Calculations on Al2GeSiO7 (space group Cm, #8) with DFT (PBEsol) yield a V/N of 10.5 Å^3/atom.

Calculations on GaAlO3 (space group Cm, #8) (biaxially strained by -4.5% in the (001) plane) with HSE06@PBE yield a calculated bandgap energy of 5.37 eV. When GaAlO3 (alloy, R-3c) is measured, the band gap is 6.45 eV (film, XPS energy-loss onset).